Simulation summary

* In2AlAsSb2 in Imm2, +2.4% biaxial strain in the (100) plane: PET-OMAD-S+D3(BJ) (machine-learned potential) mean atomic volume 30.1 Å3/atom
* LuZn3PAs2 in P-6m2, +1% uniaxial strain along [0001]: PBEsol+U mean atomic volume 24.4 Å3/atom
* CdGeAs2 in Fdd2: PET-OMAD-S (machine-learned potential) mean atomic volume 25.0 Å3/atom
* As1 In2 P1 in No. 115: r2SCAN mean atomic volume 27.1 Å3/atom
* Br3 Cs2 Ge2 I3 in No. 8: PBEsol mean atomic volume 37.5 Å3/atom
* Al1 Ga1 N1 P1 in No. 26, ε<sub>biax</sub> = -0.75% in the (001) plane: SevenNet-l3i5 (machine-learned potential) mean atomic volume 15.0 Å3/atom
* PbSnSeTe in P4/mmm, +1.2% biaxial strain in the (001) plane: WC mean atomic volume 31.3 Å3/atom
* C2 V1 W1 in No. 25: MACE-MPA-0 (machine-learned potential) mean atomic volume 9.8 Å3/atom
* MnTiAsSb in P3m1: PBE mean atomic volume 18.9 Å3/atom
* As1 Ga1 In2 P2 in No. 44: PBE+D2 mean atomic volume 23.9 Å3/atom
* Al1 B1 In2 N4 in No. 8: PBEsol mean atomic volume 11.4 Å3/atom
* Li1 Pd2 Ti1 in No. 225: PBEsol mean atomic volume 14.1 Å3/atom
* Co1 Cu1 Ru1 Ta1 in No. 47, 7.5 GPa: MACE-MPA-0 (machine-learned potential) mean atomic volume 13.0 Å3/atom
* Nb6 W1 in No. 69, +2.4% uniaxial deformation along [100]: PBEsol mean atomic volume 17.3 Å3/atom
* zinc-blende YN: PET-MAD-S 1.6 (machine-learned potential) mean atomic volume 18.2 Å3/atom; vs observed: YN (Fm-3m): volume = 14.65 Å³/atom (diffraction)
* Ga1 In1 N2 in No. 115, +3% uniaxial deformation along [001]: GFN1-xTB (tight binding) mean atomic volume 15.0 Å3/atom